Calculated properties

BiPtLu in P4₂/mmc, tetragonal by r²SCAN+rVV10 (remark: doubtful: it includes the strain energy of another functional's geometry) -> ΔEf -0.79 eV/atom
rutile TiO₂ in P4₂/mnm, tetragonal, uniaxially strained by +4.5% along [110] by DFT (PBEsol) -> calculated direct band gap 1.907 eV; vs measured: unstrained TiO2 (rutile, P42/mnm): smallest direct gap 3.2 eV
NiPd₂RuGe₂ in P4̄m2, tetragonal, under biaxial strain of +0.5% in the (001) plane by DFT (PBEsol) -> a-axis length 3.652 angstrom, cell length c 6.378 angstrom, mass density 10.11 g/cm^3, mean nearest-neighbour (NN) spacing 2.424 angstrom, shortest center-to-vertex distance in the Ru coordination polyhedron 2.420 angstrom, distance from Ru to its farthest first-shell neighbor 2.583 angstrom
CoNiSbI in P3m1 by rev-vdW-DF2 -> DOS within ~0.2 eV of EF 0.818 states/eV per atom, mean Fermi speed 2.291 10⁵ m/s, near-EF spin polarization -24.76 %, highest spin moment of any atom 1.687 μ_B
SrNb2O6 in P4/mmm, +2.25% biaxial strain in the (001) plane by DFT (PBE) (remark: doubtful) -> hole eff. mass (directional harmonic avg.) 1.534 mₑ
Ti₂PbSrO₆ in Pmm2, orthorhombic by DFT (PBEsol) (remark: doubtful) -> effective mass of electrons 0.91 mₑ
BN in P63/mmc, +1% biaxial strain in the (0001) plane, other dimensions held by vdW-DF-C09 -> calculated direct band gap 3.456 eV; vs measured: BN (hexagonal (layered), P63/mmc): smallest direct gap 6.42 eV (film, 300 K, photocurrent excitation spectroscopy)
TaTiScO₆ in P4₂nm, tetragonal, in the AlTiTaO₆ lattice by hybrid DFT (HSE06) -> calculated direct band gap 4.228 eV